DFT results

Within PBE, wurtzite ZnS in P6_3mc, hexagonal is found to have an elastic constant C33 of 137.0 GPa and an elastic constant C44 of 27.54 GPa. When ZnS (P63mc) is measured, the C33 is 138 GPa (single crystal, ultrasonic) and the C44 is 28.6 GPa.